First-principles data

ZnCo2Hf2 (space group Immm, orthorhombic)
functional: SOGGA
cell volume per atom: 14.8 A^3/atom

C22H12S2 (space group P21, monoclinic), +4.5% shear deformation between [010] and [100]
functional: HSE06+D3(BJ)
remark: doubtful: the cells may differ in a second way, such as a distortion that only some of them made, so their differences needn't come from the stated change
calculated E_g^dir: 2.013 eV
reciprocal of the direction-averaged inverse hole effective mass: 1.510 m_0

CH8N4O4Te (space group P-1, triclinic), biaxially strained by -2% in the (100) plane
functional: r2SCAN+rVV10
reciprocal of the direction-averaged inverse hole effective mass: 2.735 m_0
E_strain: -0.076 meV per atom
half-trace of the in-plane stress tensor (compression negative): -0.153 GPa

SnPd7 (space group Fm-3m, cubic)
functional: PBEsol
density of states N(E) averaged over approximately E_F ± 0.2 eV: 1.190 states/eV per atom

Pb4H6Cl10Si4 (space group P-1, triclinic)
functional: GLLB-SC
remark: doubtful
reciprocal of the direction-averaged inverse hole effective mass: 6.678 m_0

Al3Pd2Y (space group P6/mmm, hexagonal)
functional: PET-OMat-S (machine-learned potential)
cell volume per atom: 17.7 A^3/atom

ZrAlAgTe4 (space group I-4, tetragonal)
functional: r2SCAN
remark: doubtful
reciprocal of the direction-averaged inverse hole effective mass: 1.029 m_0

RuCrTi2N4 (space group P-6m2, hexagonal)
functional: WC
density of states N(E) averaged over approximately E_F ± 0.2 eV: 0.653 states/eV per atom

Pt2NiCo (space group Pmmm, orthorhombic), ordered Pmmm structure with 17% unlike-atom pairs
functional: PBEsol
cell volume per atom: 12.9 A^3/atom

AlPt2Pd2 (space group I4/mmm, tetragonal)
functional: sX-LDA
density of states N(E) averaged over approximately E_F ± 0.2 eV: 0.400 states/eV per atom

Hg3CdS2Se2 (space group Cmm2), on the lattice of Hg3ZnS2Se2
functional: B1WC
remark: doubtful: the gap is so narrow that the bands may be crossed or inverted
calculated E_g^dir: 0.144 eV

NiAs-type SnPt
functional: MS0
E_form: -0.68 eV per atom
experimental value: formation enthalpy = -117.2 kJ/mol (298 K, direct calorimetry)

Mg4CdZn2STe6 (space group Cm, monoclinic)
functional: r2SCAN
E_form: -0.88 eV per atom

VAgF6 (space group R-3, rhombohedral)
functional: PBEsol
remark: doubtful
low-frequency dielectric constant: 9.1

ordered NaBr0.5I0.5 (space group P4/mmm, tetragonal)
functional: HSE06
calculated E_g^dir: 4.883 eV
energy per atom referenced to the Imma structure: 5.76 meV per atom

In3NAs2 (space group P3m1, trigonal), under 2 GPa pressure
functional: r2SCAN
unit-cell edge length a: 4.012 Å
c-axis length: 20.01 Å
theoretical density: 6.052 g/cm3
mean nearest-neighbour (NN) spacing: 2.389 Å
min. In–1NN distance: 2.152 Å
maximum first-shell bond length around indium: 2.623 Å

AgRbSiCl6 (space group P312, trigonal), under 1 GPa pressure
functional: PBEsol
cell volume per atom: 27.1 A^3/atom

Al5Re3 (space group Cmmm, orthorhombic)
functional: SevenNet-0 (machine-learned potential)
remark: doubtful: it relaxed to a cell whose proportions differ from the given one's by over 8%
cell volume per atom: 14.6 A^3/atom

TiNb3CN3 (space group P3m1)
functional: r2SCAN
unit-cell edge length a: 3.051 Å
c-axis length: 10.65 Å
theoretical density: 7.356 g/cm3
mean nearest-neighbour (NN) spacing: 2.177 Å
min. Nb–1NN distance: 2.180 Å
maximum first-shell bond length around niobium: 2.299 Å

CIN (space group Pmmn, orthorhombic), under 1.5 GPa pressure
functional: HSE06+D3
cell volume per atom: 23.9 A^3/atom

Cu4Sc3 (space group I4/mmm, tetragonal), biaxially strained by +1.6% in the (001) plane
functional: HSE06
calculated band-gap energy: 0.00 eV

Y2MgTe4 (space group R-3m, rhombohedral), in the unit cell of MgBi2Te4
functional: HSE06+D3(BJ)
calculated band-gap energy: 1.76 eV

MgHfPd2 (space group Fm-3m)
functional: LDA
density of states N(E) averaged over approximately E_F ± 0.2 eV: 0.573 states/eV per atom
average band velocity magnitude at E_F: 5.945 10⁵ m/s
Hill-averaged shear modulus G_H: 44.27 GPa
polycrystalline Young's modulus (Hill): 121.2 GPa
c11: 190.1 GPa
c12: 136.3 GPa

MoS2 (space group R-3m, rhombohedral)
functional: r2SCAN
density of states N(E) averaged over approximately E_F ± 0.2 eV: 0.450 states/eV per atom
average band velocity magnitude at E_F: 3.578 10⁵ m/s